First-principles data

At the optPBE-vdW level, a Ti substitutional on W (5-fold site) in La2O9W2 [P-1] (substituted fraction x = 1/4) shows a computed largest energy gap near the Fermi level of 3.444 eV and a computed occupied-unoccupied gap of 3.444 eV.

At the DFT (LDA) level, a S substitutional on As (site 2 of 2) in As2Ga7PSb4 [Cm] (substituted fraction x = 1/6) (remark: doubtful: it includes the strain energy of another functional's geometry) shows a ΔE_sub of -0.15 eV.

According to DFT (r2SCAN), a neutral C monovacancy (next to 6 Ti) in C4MoTi7 [R3m] (supercell of 24 atoms) has a N(E) within ~0.4 eV of E_F of 0.745 states/eV per atom.

At the hybrid DFT (HSE06) level, a (110)-oriented surface of C4HfNZr4 [I4/mmm] (7.0 Å thick film) (remark: doubtful: it includes the strain energy of another functional's geometry) shows a surface energy per unit area of 1.73 J/m2.

According to DFT (r2SCAN), a neutral Zn monovacancy (site 2 of 3) in CdMg3O7Zn3 [Cm] (supercell of 28 atoms) has a computed largest energy gap near the Fermi level of 1.406 eV and a computed occupied-unoccupied gap of 0.000 eV.

At the MACE-MPA-0 (machine-learned potential) level, the (110) surface of half-Heusler LuPtSb [F-43m] (9.1 Å film) shows a surface energy per unit area of 1.09 J/m2.

At the optPBE-vdW level, NbSiY [I4/mmm] shows a N(E) within ~0.2 eV of E_F of 1.135 states/eV per atom.

According to DFT (r2SCAN), a (100)-oriented surface of Ag2Au [Immm] (7.1 Å thick film) (remark: doubtful) has a N(E) within ~0.2 eV of E_F of 0.375 states/eV per atom.

According to hybrid DFT (HSE06), a Pb substitutional on Bi (5-fold site) in Ba2Bi3Pd4Sr [C222] (substituted fraction x = 1/9) has a ΔE_sub of 0.40 eV.

At the SOGGA level, BaCoGe [P4/nmm] shows a N(E) within ~0.4 eV of E_F of 0.797 states/eV per atom.

According to DFT-PBEsol, a (100)-oriented surface of MgSe5Zn4 [I-4] (4.5 Å thick film) has an electron affinity of 3.84 eV.

At the rMS-RPBEl level, AlAsGa3N3 [Pm] shows an average volume per atom of 13.8 Å^3/atom.

According to BEEF-vdW, a Li substitutional on Ni (site 2 of 7) in Cu3Ni13 [Amm2] (substituted fraction x = 1/26) (remark: doubtful: it includes the strain energy of another functional's geometry) has a ΔE_sub of -0.09 eV.

According to DFT-PBEsol, AuBr4Cl2Cs2Cu [I4/mmm] has a min. optical phonon freq. at Γ (imag. as negative) of 25.37 cm-1.

According to DFT-PBEsol, a Ge substitutional on Sb in SSbTi2 [R3m] (substituted fraction x = 1/16) has a ΔE_sub of 0.00 eV.

According to DFT (r2SCAN), a Hg substitutional on Al in cubic double perovskite AlO6Sr2Ta (substituted fraction x = 1/4) (remark: doubtful) has a total spin magnetic moment of the cell of 0.999 μB and a maximum site-projected spin moment of 0.251 μB.

At the hybrid DFT (HSE06) level, a (110)-oriented surface of Ag2Ta3 [I4/mmm] (7.1 Å thick film) shows a N(E) within ~0.2 eV of E_F of 0.486 states/eV per atom.

At the HISS level, a neutral Au monovacancy (5-fold site) in Au3Ga4MgSr2 [P-4m2] (supercell of 30 atoms) shows a N(E) within ~0.4 eV of E_F of 0.383 states/eV per atom.

According to PET-MAD-S 1.6 (machine-learned potential), a (010)-oriented surface of AgInS3Ti [Cmcm] (22.7 Å thick film) has a surface energy per unit area of 0.45 J/m2.

At the HISS level, an In substitutional on Au (next to 6 Au and 6 Pd) in Au7Pd2 [P-31m] (substituted fraction x = 1/21) (remark: doubtful) shows a N(E) within ~0.4 eV of E_F of 0.226 states/eV per atom.

At the hybrid DFT (HSE06) level, a Cd substitutional on Ga (site 3 of 6) in Ga3InN4 [P3m1] (substituted fraction x = 1/18) shows a computed largest energy gap near the Fermi level of 1.741 eV and a computed occupied-unoccupied gap of 0.000 eV. In the lab, Ga3InN4 (alloy, P63mc) shows a band gap of 2.55 eV (film, 105 nm, 295 K, optical transmission).

At the DFT (r2SCAN) level, a Nb substitutional on vanadium (9-fold site) in O7SrV3 [Pmmn] (substituted fraction x = 1/12) shows a total spin magnetic moment of the cell of 12 μB and a maximum site-projected spin moment of 0.803 μB.

At the hybrid DFT (HSE06) level, a neutral Ti-on-Mg antisite (site 2 of 2) in Mg7TiH16 [Fm-3m] (24-atom cell, from the pure elements) (remark: doubtful: it includes the strain energy of another functional's geometry) shows a ΔE_f of -1.45 eV.

At the rVV10 level, Se6TaZr2 [R-3] shows an arithmetic mean of the Voigt and Reuss shear moduli of 24.49 GPa, a VRH Young's modulus of 60.63 GPa, an elastic stiffness constant C11 of 112.5 GPa, an elastic stiffness constant C12 of 26.45 GPa, an elastic stiffness constant C13 of 12.89 GPa and an elastic stiffness constant C33 of 49.08 GPa.

At the PET-MAD-S 1.6 (machine-learned potential) level, a neutral Pd-on-Bi antisite in Bi2Pd [Fm-3m] (24-atom cell, Pd-rich) shows a ΔE_f of -0.18 eV.

At the HISS+SOC level, a two-dimensional crystal of NbSe4Zr [P2/m] (2-layer) (remark: doubtful) shows a workfunction of 5.24 eV.

At the vdW-DF-cx level, Ti3VN2 [Imma] shows a N(E) within ~0.4 eV of E_F of 0.599 states/eV per atom.

At the vdW-DF-cx level, Hf2NiPdTi2 [Pmn21] (remark: doubtful: it includes the strain energy of another functional's geometry) shows a mixing energy relative to HfTiNi and HfTiPd in the Pnma structure of 6.363 meV/atom.

According to DFT (r2SCAN), Bi substituting for Hg in MgHgZnTe3 [Cm] (1 in 6) has a lattice parameter a of 14.94 angstrom, a b of 4.520 angstrom, a lattice parameter c of 6.462 angstrom, a mean dopant–neighbour distance over the 4 closest atoms of 3.126 angstrom and a relative change in mean atomic volume of 1.342 %.

At the hybrid DFT (HSE06) level, a two-dimensional crystal of As2Ge2Sr [R-3m] (1-layer slab) shows a computed band gap of 1.25 eV.

At the r2SCAN+rVV10 level, Al8CoRu7 [Cmmm] shows a N(E) within ~0.4 eV of E_F of 0.690 states/eV per atom.

According to DFT (r2SCAN), a (100)-oriented surface of Mg2SSe [Pmmn] (7.5 Å thick film) has an electron affinity of 3.27 eV.